Simulation summary

Formula, Symmetry, Functional, Result, measured
Rb3KNb4(PO4)8, P-1, HSE06, mass density 3.04 g/cm³; formation energy with respect to competing phases 0 meV atom⁻¹, -
Tm3Mg2Al, Cmmm, r2SCAN, K_0 54 GPa, -
Y6As5Te, C2/m, r2SCAN+rVV10, G 56 GPa; modulus of elasticity in tension 137 GPa, -
orthorhombic Sb2Se3, Pnma, r2SCAN+D4, mean atomic volume 28.1 Å³/atom, volume = 26.92 Å³/atom (diffraction)